[BLYP] WZ AlAs: hole effective mass (harmonic mean over directions) = 0.259 m0
[r2SCAN] Ta7Cu6 [R-3m], Zr substituting for Ta (12-fold site), 1 in 28: density of states N(E) averaged over approximately E_F ± 0.4 eV = 0.722 states/eV per atom
[PBEsol] tetragonal FePt4Pd4(110) [#139], 5.8 Å thick film: density of states N(E) averaged over approximately E_F ± 0.2 eV = 1.220 states/eV per atom, DOS spin polarization near E_F = -3.51 %, maximum atom-resolved spin moment = 3.283 Bohr magnetons
[PBEsol] trigonal Zr3PtNiAuZn3 [#143], hafnium at the zirconium position (Hf_Zr), 1 out of 9: density of states N(E) averaged over approximately E_F ± 0.4 eV = 0.599 states/eV per atom
[r2SCAN] tetragonal Cs2TlVSe4(100) [#121], 4.2 Å thick film: electron affinity = 3.33 eV
[optB86b-vdW] rhombohedral Pt2Sn5 [#166]: density of states N(E) averaged over approximately E_F ± 0.2 eV = 0.387 states/eV per atom
[r2SCAN] rhombohedral In2Ga2STe3 [#160], neutral tellurium vacancy (V_Te) (next to 6 In), 32-atom supercell: average outward breathing displacement of the defect's nearest neighbours = -0.304 Å, maximum displacement of a host atom from its unrelaxed position = 0.660 Å
[r2SCAN] RuRhCoAl [P3m1], neutral Al-on-Ru antisite, 36-atom cell (remark: doubtful): total spin magnetic moment of the cell = 23.9 Bohr magnetons
[SevenNet-l3i5 (machine-learned potential)] Sc6SiSe5 [C2/m]: G_H = 39.33 GPa, Hill-averaged Young's modulus = 102.6 GPa, Hill-averaged Poisson ratio = 0.304, longitudinal acoustic velocity (polycrystalline average) = 5.462 km s⁻¹, transverse elastic wave velocity in the polycrystal = 2.900 km s⁻¹, Debye temperature (elastic) = 352.6 K
[r²SCAN+D3(BJ)] hexagonal K4Na2AsBi [#187], selenium at the bismuth position (Se_Bi), 1 out of 4 (remark: doubtful: it includes the strain energy of another functional's geometry): energy of substitution = -1.14 eV
[r2SCAN] tetragonal YHfNi(101) [#129], 14.6 Å thick film: work function φ = 2.81 eV
[r2SCAN] Hf3SnSe6Te2, bromine at the tellurium position (Br_Te) (next to 3 Hf) in a sheet, 1 out of 6: length of lattice vector a = 3.833 Å, b-axis lattice constant = 13.52 Å, vertical distance between the top and bottom atoms = 3.455 Å, ⟨d⟩ from the doped site to its 3 NNs = 2.850 Å, ΔA_atom/A_atom = 0.541 %
[HSEsol] YZnGa3, (100) slab, around 8 angstroms thick, outermost gallium swapped out for indium: density of states N(E) averaged over approximately E_F ± 0.2 eV = 0.296 states/eV per atom
[r2SCAN] cubic Hf2FeIr [#225], zirconium at the hafnium position (Zr_Hf), 1 out of 16: length of lattice vector a = 6.434 Å, ⟨d⟩ from the doped site to its 8 NNs = 2.799 Å, change in average atomic volume = 0.222 %
[r2SCAN] orthorhombic TaCo6Al5 [#65] (remark: doubtful): compression modulus = 190 GPa
[PBEsol] MgYAl4 [P-3m1], (10-10) surface, 4.8 Å film: work function φ = 3.63 eV
[r2SCAN] La4PtPd3 [Pmm2], neutral La vacancy (next to 3 Pd and 4 Pt), 32-atom cell, from the pure elements (remark: doubtful): E_f = 2.91 eV
[PBEsol] Co2Ag3Cu2 [Cm], neutral Co vacancy (next to 5 Ag, 2 Co and 5 Cu), 35-atom cell, from the pure elements: E_f = 0.07 eV
[LDA] rhombohedral CsAlC2O6 [#148], neutral aluminum interstitial (Al_i), 40-atom supercell: total spin magnetic moment of the cell = 1 Bohr magnetons, maximum atom-resolved spin moment = 0.802 Bohr magnetons
[r2SCAN] hexagonal La3Au2Ag3 [#189]: length of lattice vector a = 7.601 Å, c = 4.085 Å, mass per unit volume = 9.214 g/cm^3, mean nearest-neighbour distance = 3.052 Å, shortest nearest-neighbor distance = 3.004 Å
[HISS] tetragonal CaScGa [#129], neutral nitrogen at an interstitial site (N_i), 24-atom supercell: density of states N(E) averaged over approximately E_F ± 0.4 eV = 0.523 states/eV per atom
[HISS] monoclinic Hf2TaSe3Te3 [#8], ultrathin sheet, 1 layer thick: density of states N(E) averaged over approximately E_F ± 0.2 eV = 0.280 states/eV per atom
[r2SCAN] rhombohedral Ni2CuAl5 [#160], neutral aluminum vacancy (V_Al) (site 2 of 5), 32-atom supercell: average outward breathing displacement of the defect's nearest neighbours = -0.015 Å, maximum displacement of a host atom from its unrelaxed position = 0.041 Å
[HSE06] EuGe2-type BaSi2, neutral barium vacancy (V_Ba), 27-atom supercell, Ba-rich conditions (remark: doubtful: it includes the strain energy of another functional's geometry): E_f = 2.67 eV
[r²SCAN+rVV10] Mn3Co [Fm-3m], (110) surface, 4.0 Å film (remark: doubtful: it includes the strain energy of another functional's geometry): E_surf = 1.83 J/m^2
[MACE-MPA-0 (machine-learned potential)] Sc4ZrPd5 [P4/mmm]: elastic stiffness constant C44 = 39.43 GPa, Hill-averaged Poisson ratio = 0.370, longitudinal acoustic velocity (polycrystalline average) = 4.450 km s⁻¹, transverse elastic wave velocity in the polycrystal = 2.021 km s⁻¹, Debye temperature (elastic) = 257.2 K
[r2SCAN] tetragonal ScPt2In(110) [#123], 17.0 Å thick film: mean nearest-neighbour distance = 2.782 Å, geometric slab thickness excluding atomic radii = 15.23 Å, shortest nearest-neighbor distance = 2.686 Å
[MACE-MPA-0 (machine-learned potential)] orthorhombic Fe6PdNi5 [#65] (remark: without LO-TO splitting): highest optical phonon frequency at Γ = 244 cm-1
[LDA] cubic BaZrO3 [#221], scandium at the barium position (Sc_Ba), 1 out of 8: calculated widest band gap in the vicinity of the Fermi level = 3.243 eV, calculated HOMO-LUMO energy gap ΔE_HL = 0.000 eV [experiment: undoped BaZrO3 (perovskite, Pm-3m): band gap = 5.0 eV (powder, optical spectroscopy)]
[r2SCAN] hexagonal Sr3Ca2Al5Sn [#187], cadmium at the calcium position (Cd_Ca), 16.7% Cd doping: length of lattice vector a = 5.687 Å, c = 10.83 Å, ⟨d⟩ from the doped site to its 16 NNs = 3.758 Å, change in average atomic volume = -0.282 %
[PBEsol] Hf2NbC3 [P-3m1], (10-10) surface, 5.6 Å film: work function φ = 3.66 eV
[PBEsol] TiRu4Ge3 [I4/mmm], (100) surface, 10.6 Å film: work function φ = 4.78 eV